Simulation summary

At the PET-OMAD-S (machine-learned potential) level, cubic PdSi in No. 216 shows an average volume per atom of 19.5 Å³ per atom. In experiments on PdSi (Pnma), the volume is 14.65 Å³/atom (diffraction).
According to rev-vdW-DF2, orthorhombic As$_2$Se$_5$ in No. 43 (remark: doubtful: it relaxed to a cell whose proportions differ from the given one's by over 8%) has an average volume per atom of 29.9 Å³ per atom.
At the GGA-PBE level, monoclinic HfTiO$_4$ in No. 7 (+1% equibiaxial strain in (001)) shows an average volume per atom of 11.1 Å³ per atom.
According to LDA, HfTi3Si4 in Pmmm (at 2.5 GPa) has an average volume per atom of 14.3 Å³ per atom.
According to r²SCAN, orthorhombic SnGe in No. 44 (under uniaxial strain of -2% in the [010] direction) has an average volume per atom of 28.5 Å³ per atom.
At the revTPSS level, NbWMo2 in P2/m (-1% biaxial strain in the (001) plane) shows an average volume per atom of 15.9 Å³ per atom.
At the MACE-MPA-0 (machine-learned potential) level, cubic ZrTi$_3$N$_4$ in No. 221 (under uniaxial strain of +2% in the [001] direction) shows an average volume per atom of 10.5 Å³ per atom.
According to LDA, trigonal HgSiNAs in No. 156 has an average volume per atom of 18.0 Å³ per atom.
According to GGA-PBE, hexagonal Zn$_2$InGaO$_5$ in No. 194 has an average volume per atom of 12.3 Å³ per atom.
At the GGA-PBEsol level, rhombohedral MnCuTi$_2$O$_6$ in No. 146 shows an average volume per atom of 10.1 Å³ per atom.
According to MACE-MPA-0 (machine-learned potential), tetragonal Ba$_2$FeNbO$_6$ in No. 123 (remark: not the ground state) has an average volume per atom of 14.0 Å³ per atom.
According to r²SCAN, Bi2TiAlO6 in #225 has an average volume per atom of 11.5 Å³ per atom.
According to GGA-PBE, monoclinic HgZrTa$_2$O$_8$ in No. 8 has an average volume per atom of 13.8 Å³ per atom.
At the GFN1-xTB (tight binding) level, monoclinic InGa$_5$N$_6$ in No. 8 (under uniaxial strain of +1% in the [100] direction) shows an average volume per atom of 13.6 Å³ per atom.
At the GGA-PBE level, tetragonal PrNi$_2$Sb$_2$ in No. 129 shows an average volume per atom of 20.2 Å³ per atom.
According to LDA, trigonal GeSi$_3$O$_8$ in No. 156 has an average volume per atom of 17.5 Å³ per atom.